DFT results

## MoW₃SO₇ [Pm, No. 6]
r²SCAN+D3(BJ) results
ρ_calc: 8.839 g/cm^3
mean distance to the closest neighbouring atom: 2.058 Å
lattice parameter along the a axis: 4.918 Å
unit-cell edge length b: 2.855 Å
lattice parameter c: 10.59 Å
∠(a, c) of the conventional cell: 90.25 degrees

## Ti6InBi [P-6m2]
r2SCAN meta-GGA results
ρ_calc: 6.948 g/cm^3
mean distance to the closest neighbouring atom: 2.911 Å
lattice parameter along the a axis: 5.930 Å
lattice parameter c: 4.795 Å
mean interatomic distance between indium and its 12 nearest neighbouring atoms: 2.967 Å
mean interatomic distance between bismuth and its 12 nearest neighbouring atoms: 2.969 Å

## Sc2Se2Te [R-3m]
r²SCAN+rVV10 results
ρ_calc: 4.732 g/cm^3
mean distance to the closest neighbouring atom: 2.697 Å
lattice parameter along the a axis: 3.975 Å
lattice parameter c: 28.89 Å
average Sc-site bond length (6 nearest neighbors): 2.822 Å

## SrBaF₂ [R3̄m, No. 166]
r2SCAN meta-GGA results
ρ_calc: 3.852 g/cm^3
mean distance to the closest neighbouring atom: 2.507 Å
lattice parameter along the a axis: 4.443 Å
lattice parameter c: 19.90 Å
average Sr-site bond length (2 nearest neighbors): 2.439 Å

## InHg₂CuSe₄ [I4̄, No. 82]
r2SCAN meta-GGA results
ρ_calc: 6.898 g/cm^3
mean distance to the closest neighbouring atom: 2.505 Å
lattice parameter along the a axis: 6.019 Å
lattice parameter c: 11.90 Å
average In-site bond length (4 nearest neighbors): 2.619 Å

## RhIrFeGe [F4̄3m, No. 216]
GGA-PBEsol results
ρ_calc: 13.17 g/cm^3
mean distance to the closest neighbouring atom: 2.589 Å
lattice parameter along the a axis: 5.978 Å
average Ir-site bond length (8 nearest neighbors): 2.589 Å

## Sb₂O₂Se [P2₁/m, No. 11]
r²SCAN+D3(BJ) results
ρ_calc: 5.171 g/cm^3
mean distance to the closest neighbouring atom: 2.108 Å
lattice parameter along the a axis: 5.643 Å
unit-cell edge length b: 3.543 Å
lattice parameter c: 11.39 Å
∠(a, c) of the conventional cell: 90.67 degrees

## BiTl₂CsF₆ [R3, No. 146]
HSE06 hybrid DFT results
ρ_calc: 6.048 g/cm^3
mean distance to the closest neighbouring atom: 2.423 Å
lattice parameter along the a axis: 6.984 Å
average Tl-site bond length (6 nearest neighbors): 2.833 Å

## Ti2Mo2Cu [I4/mmm]
r2SCAN meta-GGA results
ρ_calc: 7.696 g/cm^3
mean distance to the closest neighbouring atom: 2.678 Å
lattice parameter along the a axis: 3.137 Å
lattice parameter c: 15.40 Å
average Cu-site bond length (8 nearest neighbors): 2.677 Å

## Ru₃CoY₂P₄ [C222, No. 21]
r2SCAN meta-GGA results
ρ_calc: 7.319 g/cm^3
mean distance to the closest neighbouring atom: 2.448 Å
lattice parameter along the a axis: 5.600 Å
unit-cell edge length b: 9.609 Å
lattice parameter c: 5.598 Å
mean interatomic distance between cobalt and its 4 nearest neighbouring atoms: 2.291 Å

## Sb₄S₂Te₃Se [Pm, No. 6]
r²SCAN+D3(BJ) results
ρ_calc: 5.803 g/cm^3
mean distance to the closest neighbouring atom: 2.843 Å
lattice parameter along the a axis: 7.136 Å
unit-cell edge length b: 4.110 Å
lattice parameter c: 10.16 Å
∠(a, c) of the conventional cell: 103.4 degrees

## CaBi2 [Cmcm]
GGA-PBEsol results
ρ_calc: 8.500 g/cm^3
mean distance to the closest neighbouring atom: 3.251 Å
lattice parameter along the a axis: 4.715 Å
unit-cell edge length b: 16.84 Å
lattice parameter c: 4.507 Å
mean first-shell distance at the Bi site: 3.317 Å
experiment: a = 4.697, b = 17.069, c = 4.613 Å (diffraction, on the paper's own axes)